Calculated properties

According to r2SCAN+D3(BJ), orthorhombic ZrTe₅ (zirconium pentatelluride) (Cmcm) has a lattice constant a of 4.016 Å, a lattice constant b of 14.75 Å, a lattice constant c of 13.68 Å, a density of 5.981 g/cm³, a mean distance to the nearest neighbour of 2.885 Å and a shortest distance from Zr to its first shell of neighbours of 2.962 Å. In experiments on it, a = 3.987, b = 14.53, c = 13.724 Å (on the paper's own axes) and the density is 6.102 g/cm³ (X-ray lattice constants). According to DFT (PBEsol), tetragonal LaPt₂Zn₂ (P4/mmm) (remark: without LO-TO splitting) has a highest zone-center phonon frequency of 236 cm⁻¹. At the r2SCAN meta-GGA level, hexagonal Zr₃HfSb₂As₂ (P6̄m2) shows a density of 7.900 g/cm³, a mean distance to the nearest neighbour of 2.747 Å, a lattice constant a of 3.927 Å, a lattice constant c of 26.62 Å and a mean distance from the Hf site to its 6 nearest neighbours of 2.796 Å. At the HSE06 hybrid DFT level, orthorhombic Ga₂AlN₂P (Imm2) ((010) in-plane biaxial strain of +0.5%) shows a computed band gap of 1.14 eV. At the MACE-MPA-0 (machine-learned potential) level, tetragonal MgCd₂HgS₄ (I4̄2m) shows an elastic constant C44 of 25.13 GPa, a Poisson's ratio (Hill average) of 0.360, a longitudinal speed of sound in a polycrystal of 3.905 km/s, a transverse speed of sound in a polycrystal of 1.826 km/s and an elastic Debye temperature of 207.6 K. According to optB86b-vdW, trigonal NbTiMoS₆ (P3m1) (remark: doubtful: the average over energy may be far from the value at the Fermi level itself, and can even change the other way) has a density of states within about 0.2 eV of the Fermi level of 0.473 states/eV per atom. At the rVV10 level, CuSnSb (I4mm) shows a volume of 23.3 Å³ per atom. According to SevenNet-l3i5 (machine-learned potential), tetragonal Sc₄IrCo₃ (P4/mmm) has a bulk modulus of 136 GPa. At the r2SCAN meta-GGA level, orthorhombic TiTa₂NiSi₄ (Pmm2) (1.5 GPa) (remark: doubtful: it relaxed to a cell whose proportions differ from the given one's by over 8%) shows a density of states within about 0.2 eV of the Fermi level of 0.430 states/eV per atom. According to DFT (PBEsol), NbAu3 (Pmmn) has a lowest optical phonon at the zone centre (negative if imaginary) of 61.41 cm⁻¹. At the DFT (PBEsol) level, rhombohedral Mg₃Hg₅S₈ (R3m) (1 GPa) shows a mean electron effective mass of 0.06 electron masses. According to DFT-LDA, tetragonal Ag₃In (I4/mmm) (uniaxial strain ε = -1.6% along [001]) has a density of states within about 0.2 eV of the Fermi level of 0.287 states/eV per atom and a mean Fermi velocity of 13.00 10⁵ m/s. According to PBEsol+DMFT, VBSbO (P4/nmm) (on the lattice of VBAsO) has a largest lasting moment of a d shell in the paramagnet of 2.465 μB and a largest instantaneous moment of a d shell of 2.693 μB. According to DFT (PBEsol), Co3Pd2Ge3 (P3m1) has a lattice constant a of 2.845 Å, a lattice constant c of 15.07 Å, a density of 9.547 g/cm³ and a mean distance to the nearest neighbour of 2.437 Å. At the DFT (PBEsol) level, orthorhombic Ti₄Pd₂Si₃Ge (Amm2) shows a density of states within about 0.2 eV of the Fermi level of 0.545 states/eV per atom. At the DFT (PBEsol) level, hexagonal Rh₄Co₅Ni (P6̄m2) (uniaxial strain ε = +2% along [112̄0]) shows a mean transverse strain of -0.565 %. At the TASK level, monoclinic Ba₂BiTaO₆ (C2/m) shows a computed smallest direct gap of 3.527 eV. As measured, Ba2BiTaO6 (R-3) has a band gap of 3.2 eV (film, 40 nm, optical absorption). At the rMS-RPBEl level, hexagonal Hf₂Co₃Si (P6₃/mmc) shows a formation energy of -0.63 eV per atom. At the HSE06 hybrid DFT level, trigonal In₂SnSTe₂ (P3m1) (at the lattice parameters of In₂GeSTe₂) shows a computed band gap of 0.00 eV. At the DFT (PBEsol) level, HfTi5Sn4 (P4/m) (+1.5% biaxial strain in the (001) plane, other dimensions held) shows a density of states within about 0.2 eV of the Fermi level of 0.946 states/eV per atom, an energy relative to the unstrained cell of 7.134 meV/atom and a mean in-plane stress, positive in tension of 4.057 GPa. At the DFT (PBEsol) level, orthorhombic Zr₄Ni (Fmmm) (at the lattice parameters of Nb₄Ni) shows a density of states within about 0.2 eV of the Fermi level of 1.122 states/eV per atom. At the r2SCAN+rVV10 level, orthorhombic PbHgSe₂ (Amm2) (1 GPa) shows a longest distance from Se to its first shell of neighbours of 2.977 Å and a change in volume of -2.520 %. At the LDA+SOC level, Ti3In5 (Pmmm) shows a density of states within about 0.2 eV of the Fermi level of 0.628 states/eV per atom. According to PET-MAD-S 1.6 (machine-learned potential), hexagonal K₄Na₂AsBi (P6̄m2) has a shear modulus (Hill average) of 9.92 GPa, a Young's modulus (Hill average) of 24.09 GPa, an elastic constant C11 of 29.79 GPa, an elastic constant C12 of 8.75 GPa, an elastic constant C13 of 6.48 GPa and an elastic constant C33 of 24.46 GPa.